DFT results

compound & symmetry & case & experimental value & theory & remark & result \\
\hline
PbMoO4 & I41/amd & in the unit cell of BaMoO4 & - & DD-PBE0 & - & computed smallest direct gap 5.397 eV \\
Mo2WPd3AlGe2 & Pm & in the unit cell of Mo2WCo3AlGe2 & - & DFT-PBEsol & - & density of states within about 0.2 eV of the Fermi level 0.646 states/eV per atom \\
CSe2 & Cmce & - & - & WC & doubtful: it includes the strain energy of another functional's geometry & energy relative to the Pbcn structure -9.83 meV/atom \\
BaSrAgBi & F-43m & - & - & DFT-HSE06 & - & computed smallest direct gap 0.627 eV \\
Fe5RhPt2 & P3m1 & - & - & DFT-PBEsol & - & net moment 1.8 μB per atom \\
CaIn2Te4 & I422 & -1.5% biaxial strain parallel to (001) & - & DFT-HSE06 & - & volume 33 Å³ per atom \\
SrMnAl3 & Pm-3m & - & - & SevenNet-l3i5 (machine-learned potential) & - & shear modulus (Hill average) 23.10 GPa; Young's modulus (Hill average) 62.86 GPa; elastic constant C11 179.9 GPa; elastic constant C12 22.94 GPa; elastic constant C44 6.80 GPa; highest zone-centre vibration of the computed cell 389.3 cm⁻¹ \\
Sc2Ru3Co & R-3m & uniaxial strain ε = -1% along [0001] & - & DFT-PBEsol & - & lattice constant a 5.080 Å; lattice constant c 12.12 Å; density 8.312 g/cm³; mean distance to the nearest neighbour 2.637 Å; shortest distance from Sc to its first shell of neighbours 2.919 Å; longest distance from Sc to its first shell of neighbours 3.101 Å \\
MoAgCl6 & R-3 & uniaxial strain ∥ [1-100]: +2%, transverse dimensions constant & - & PBEsol+DMFT & - & largest lasting moment of a d shell in the paramagnet 0.936 μB; largest instantaneous moment of a d shell 1.876 μB; mass enhancement of the quasiparticles 1.656 \\
As4Se2S3 & C2/c & uniaxial strain ε = -1.2% along [100] & - & revPBE0 & - & computed smallest direct gap 2.256 eV; median energy of the optical transitions 5.585 eV \\
Mn3Zn11 & Immm & -2% biaxial strain parallel to (001) & - & DFT-PBEsol & - & net moment 0.6 μB per atom \\
HfMnIrRh & F-43m & - & - & DFT-PBEsol & - & energy of formation -0.6 eV per atom \\
ScSeCl & Pmmn & - & - & DFT (LDA) & doubtful: it includes the strain energy of another functional's geometry & energy of formation -2.0 eV per atom \\
Kr & P63/mmc & - & Kr (Fm-3m): band gap = 11.6 eV (exciton series limit in absorption and reflection) & DFT (LDA) & - & computed smallest direct gap 6.835 eV \\
Na2H4InO4F & P4/nmm & - & - & SevenNet-l3i5+D3(BJ) (machine-learned potential) & - & energy of formation -1.5 eV per atom \\
CO2 & Pnma & - & CO2 (solid, Pa-3): density = 1.56 g/cm³ (solid) & HSE06+D3 & - & lattice constant b 5.291 Å; lattice constant c 3.783 Å; density 1.590 g/cm³; mean distance to the nearest neighbour 1.162 Å; shortest distance from O to its first shell of neighbours 1.162 Å; longest distance from O to its first shell of neighbours 1.163 Å \\